Computed values

Mg₂Cu₃Ag (R3̄m, #166) / GGA-PBEsol / electronic density of states near the Fermi level (within about 0.2 eV): 0.411 states/eV per atom
ScNaF₄ (R3̄m, #166), uniaxial strain ε = +2.4% along [0001] / WC / theoretical lowest direct band-gap energy E_dir: 6.109 eV
R8 Si (R3̄, #148), +2% biaxial strain parallel to (0001) / r²SCAN / volume: 18.8 Å^3/atom; vs measured: unstrained Si (Fd-3m): volume 20.02 Å³/atom (298 K, diffraction)
HfZr₄CN₄ (R3̄m, #166), uniaxial strain ε = +1.5% along [0001] / LDA / volume: 11.8 Å^3/atom
CaAgP (P6̄2m, #189), uniaxial strain ε = +1.5% along [0001] / PET-OMat-S (machine-learned potential) / volume: 20.4 Å^3/atom; vs measured: unstrained CaAgP (P-62m): volume 19.93 Å³/atom (diffraction)
Mg5ZnO6 (R3) / HSE06@PBE / theoretical Eg: 4.46 eV
K4LiF5 (R-3m) / SevenNet-0 (machine-learned potential) / formation energy: -2.67 eV/atom
WVC₂ (Pmm2, #25) / LDA / electronic density of states near the Fermi level (within about 0.2 eV): 0.716 states/eV per atom / ⟨vF⟩: 3.066 10⁵ m/s
Nb3Sn (Pm-3m) / PET-OMAD-S (machine-learned potential) / formation energy: -0.10 eV/atom; vs measured: NbSn0.3333 (alloy, Pm-3n): formation enthalpy -21.59 kJ/mol (298 K, Knudsen effusion mass spectrometry at high temperature)
HfMoZrTiO₈ (P2, #3) / LDA / net magnetic moment μ: 0.16 μB/atom
CdZn₃S₂Se₂ (P3m1, #156), -2.4% biaxial strain parallel to (0001) / WC / theoretical Eg: 0.58 eV
CrFe₃Tl₂Se₄ (P4̄m2, #115) / rev-vdW-DF2 / net magnetic moment μ: 0.30 μB/atom
Si₂GeO₆ (C222, #21), uniaxial strain ε = +2% along [100] / rigid-ion Morse (force field) / volume: 15.0 Å^3/atom
Mg₂TiSiO₆ (R3, #146), +0.8% biaxial strain parallel to (101̄0) / LDA / harmonic mean of the directional hole effective masses: 1.557 m₀
Cu₂ZrWO₆ (R3̄, #148) / GGA-PBE (remark: doubtful: it includes the strain energy of another functional's geometry) / formation energy: -1.90 eV/atom
WS₂ (P6₃/mmc, #194), -1.2% biaxial strain parallel to (0001) / LDA / strain energy: 5.048 meV/atom / ⟨σ∥⟩ (tension positive): -3.950 GPa
V₄WCN₄ (P3m1, #156), with the lattice vectors of Nb₄WCN₄ / GGA-PBEsol / average nearest-neighbor distance: 2.162 Å / ⟨dNN⟩ (V site, 6-fold coordination): 2.222 Å
GaAl₂N₃ (C222, #21) / PET-OMat-S (machine-learned potential) / volume: 11.0 Å^3/atom
Si₅GeP₈ (Cc, #9) / LDA / harmonic mean of the directional hole effective masses: 1.288 m₀
Hf₃TiO₈ (P4̄3m, #215) / PBE0 / theoretical Eg: 5.79 eV
AgGaOS (R3m, #160) / GGA-PBEsol / volume: 14.1 Å^3/atom
In2GaPAs2 (Immm), at 2 GPa / GGA-PBEsol / volume: 20.1 Å^3/atom
Sr₂Fe₂O₅ (P4/mmm, #123), treated as non-magnetic / GGA-PBE / electronic density of states near the Fermi level (within about 0.2 eV): 1.532 states/eV per atom / energy relative to the ferromagnetically initialized state: 1064 meV per Fe atom
Ca₂TiMnO₆ (P4/mmm, #123), at 4 gigapascals / LDA (remark: not the ground state) / net magnetic moment μ: 0.30 μB/atom